Simulation summary

We ran r2SCAN meta-GGA on Cs2TlSb in #44 and found that its ΔHf is -0.5 eV per atom.
When In4AsPSb2 in #82 is calculated with DFT-LDA, the mean atomic volume is 29 A^3/atom.
We ran TM on In3Te2S2 in #2 and found that its near-Fermi-level density of states (DOS, window half-width ≈ 0.4 eV) is 0.251 states/eV per atom.
We ran HSE06 hybrid DFT on a bismuth dopant on an aluminum site (next to 6 Al and 8 Ru) in Ru2Al3 in #139 (1 in 15) (remark: doubtful: it includes the strain energy of another functional's geometry) and found that its energy of substitution is 2.7 eV.
When a chlorine dopant on a bromine site (site 2 of 2) in Tl2InBiBr6 in #146 (1 in 18) is calculated with MS0, the theoretical widest band gap in the vicinity of the Fermi level is 1.775 eV and the theoretical energy gap between occupied and unoccupied states is 1.775 eV.
When a neutral F interstitial in Ba2ZrTiO6 in Fm-3m (30-atom cell) is calculated with SOGGA, the total spin magnetic moment of the cell is 1 μ_B and the maximum site-projected spin moment is 0.467 μ_B.
We ran r²SCAN+rVV10 on Mn substituting for Si in Cr3Si in Pm-3n (1 in 8) and found that its energy of substitution is 2.1 eV.
We ran GAM on a neutral cobalt antisite on the zirconium site in ZrCo5 in #216 (24-atom cell, Co-rich) and found that its energy of formation is 1.3 eV.
We ran GGA-PBEsol on Mg3Zn2CdSe3Te3 in #8 and found that its ΔHf is -0.8 eV per atom.
We ran GGA-PBEsol on an arsenic dopant on a nitrogen site (next to 3 Ca, 2 Hf and 1 Zr) in Ca3HfZr2N6 in #12 (1 in 18) and found that its energy of substitution is 3.5 eV.
When a vanadium dopant on an antimony site (3-fold site) in stibnite Sb2S3 (12.5% V) is calculated with SCAN+rVV10, the total spin magnetic moment of the cell is 1.998 μ_B and the maximum site-projected spin moment is 1.921 μ_B.
When the (001) facet of Lu2Te3 in #70 (18.9 Å film) is calculated with MACE-MPA-0 (machine-learned potential), the E_surf is 0.4 J/m².
When the (100) facet of FeCo5Ni2 in #139 (3.5 Å film) is calculated with WC (remark: doubtful), the spin polarisation in the vicinity of the Fermi level is -80.12 %.
When ordered Cd0.5Hg0.5S in #33 is calculated with HSE06 hybrid DFT, the theoretical direct band gap is 1.290 eV.
When a magnesium dopant on a zinc site in ZnV2O6 in #5 (1 in 4) is calculated with DD-r²SCANH (remark: doubtful: this method may have relaxed the cell to another structure than the given one), the theoretical widest band gap in the vicinity of the Fermi level is 4.888 eV and the theoretical energy gap between occupied and unoccupied states is 4.888 eV. In the lab, undoped ZnV2O6 (C2/m) shows a band gap of 2.09 eV (powder, diffuse reflectance).
We ran PET-MAD-S 1.6 (machine-learned potential) on an aluminum dopant on a lead site (site 3 of 3) in Pb3Cd4S5Se2 in #1 (1 in 6) and found that its energy of substitution is -0.7 eV.
When the (101) surface of Nb4WGe3 in I4/mcm (11.4 Å film) is calculated with GGA-PBEsol, the vacuum work function is 4.2 eV.
We ran AM05 on a neutral phosphorus self-interstitial in MgCu2P2O8 in #1 (26-atom cell) and found that its theoretical widest band gap in the vicinity of the Fermi level is 2.382 eV and its theoretical energy gap between occupied and unoccupied states is 0.019 eV.
When SrRu2BGe2 in #123 is calculated with TASK, the near-Fermi-level density of states (DOS, window half-width ≈ 0.4 eV) is 0.334 states/eV per atom.
When the (10-11) facet of Cu7Al6 in #166 (12.4 Å film) is calculated with HSE06 hybrid DFT, the near-Fermi-level density of states (DOS, window half-width ≈ 0.2 eV) is 0.216 states/eV per atom.
We ran MS-B86bl on the (101) facet of L10 VRh (8.7 Å film) and found that its theoretical bandgap is 0.0 eV.
When a phosphorus dopant on a tellurium site in PbTe2 in #140 (1 in 16) is calculated with MACE-MPA-0 (machine-learned potential), the energy of substitution is 0.8 eV.
We ran HSE06 hybrid DFT on BaAu in #62 and found that its near-Fermi-level density of states (DOS, window half-width ≈ 0.4 eV) is 0.553 states/eV per atom.
We ran SCAN+rVV10 on a neutral Ni interstitial in NiSe2V2O10 in P-1 (30-atom cell) (remark: doubtful: the moment doesn't fit the electron count, so bands are partly filled on this k-mesh) and found that its total spin magnetic moment of the cell is 6.23 μ_B and its maximum site-projected spin moment is 1.661 μ_B.
We ran PBEsol+DMFT on Nb2CoSi2 in #12 and found that its theoretical bandgap is 0.0 eV.
When Ba2Pb2HfZr3O12 in #115 is calculated with GGA-PBEsol, the mean atomic volume is 14 A^3/atom.
When a neutral tellurium self-interstitial in CdHg2ZnTe4 in #1 (32-atom cell) is calculated with r2SCAN meta-GGA, the theoretical widest band gap in the vicinity of the Fermi level is 0.342 eV and the theoretical energy gap between occupied and unoccupied states is 0.342 eV.
When an iron dopant on a cobalt site (site 2 of 3) in VCo7 in #187 (1 in 21) is calculated with r2SCAN meta-GGA (remark: doubtful), the near-Fermi-level density of states (DOS, window half-width ≈ 0.4 eV) is 0.828 states/eV per atom, the spin polarisation in the vicinity of the Fermi level is -62.27 %, the total spin magnetic moment of the cell is 27.89 μ_B and the maximum site-projected spin moment is 2.722 μ_B.
We ran GGA-PBEsol on CdZn4S3Se2 in #119 (remark: doubtful) and found that its static εr is 10.
When a lead dopant on a copper site in CuH6N2Br in #15 (1 in 4) is calculated with rVV10, the energy of substitution is 0.9 eV.
When N substituting for O (next to 1 Hf and 2 V) in V4HfTiO10 in Amm2 (1 in 30) is calculated with GGA-PBEsol, the near-Fermi-level density of states (DOS, window half-width ≈ 0.4 eV) is 0.590 states/eV per atom, the spin polarisation in the vicinity of the Fermi level is 92.73 %, the total spin magnetic moment of the cell is 23 μ_B and the maximum site-projected spin moment is 1.510 μ_B.
We ran GGA-PBEsol on a gadolinium dopant on a lanthanum site in BaLaO in #129 (1 in 8) and found that its a is 4.162 Å, its unit-cell edge length c is 12.51 Å, its mean distance between the dopant and its 4 nearest neighbours is 2.277 Å and its change in cell volume per atom is -1.261 %.